When MgIrGa (I4mm) (+2% biaxial strain in the (001) plane, other dimensions held) is calculated with GGA-PBEsol (remark: without LO-TO splitting), the highest phonon wavenumber at q = 0 (without LO–TO splitting) is 307 cm⁻¹. We ran PET-OMAD-S (machine-learned potential) on rock-salt SrO (Fm-3m) (+2.4% shear strain between [001] and [110]) (remark: without LO-TO splitting) and found that its highest phonon wavenumber at q = 0 (without LO–TO splitting) is 199 cm⁻¹. As measured, unstrained SrO (Fm-3m) has a highest zone-centre phonon of 224.2 cm⁻¹ (TO mode). When NiAl5 (C2/m) is calculated with r²SCAN (remark: without LO-TO splitting), the highest phonon wavenumber at q = 0 (without LO–TO splitting) is 406 cm⁻¹. When Mg3SnTe4 (P4/mmm) is calculated with HSE (remark: without LO-TO splitting), the highest phonon wavenumber at q = 0 (without LO–TO splitting) is 207 cm⁻¹. We ran GGA-PBEsol on GaAl2N3 (I-4m2) (-3% uniaxial strain along [001]) (remark: without LO-TO splitting) and found that its highest phonon wavenumber at q = 0 (without LO–TO splitting) is 760 cm⁻¹. We ran r²SCAN on Zn3S2Se (Pmn2_1) (remark: without LO-TO splitting) and found that its highest phonon wavenumber at q = 0 (without LO–TO splitting) is 335 cm⁻¹. We ran PET-OMAD-S (machine-learned potential) on LiIn2SbTe2 (I-4m2) (+1.5% biaxial strain in the (110) plane, other dimensions held) (remark: without LO-TO splitting) and found that its highest phonon wavenumber at q = 0 (without LO–TO splitting) is 306 cm⁻¹. We ran vdW-DF2 on ordered Mg0.2Cd0.8Se0.4Te0.6 (R3m) (remark: without LO-TO splitting) and found that its highest phonon wavenumber at q = 0 (without LO–TO splitting) is 246 cm⁻¹. When In4PAsSb2 (Pmm2) (at 1.5 GPa) is calculated with PET-OMat-S (machine-learned potential) (remark: without LO-TO splitting), the highest phonon wavenumber at q = 0 (without LO–TO splitting) is 275 cm⁻¹. When Cu2ZnSiSSe3 (Cm) (+1.6% biaxial strain in the (001) plane, other dimensions held) is calculated with PBE0 (remark: without LO-TO splitting), the highest phonon wavenumber at q = 0 (without LO–TO splitting) is 459 cm⁻¹. We ran N12 on TaCr2Mn (F-43m) (+2.4% biaxial strain in the (111) plane) (remark: without LO-TO splitting) and found that its highest phonon wavenumber at q = 0 (without LO–TO splitting) is 300 cm⁻¹. We ran r²SCAN on Ti2Pt2GeSn (R3m) (remark: without LO-TO splitting) and found that its highest phonon wavenumber at q = 0 (without LO–TO splitting) is 293 cm⁻¹.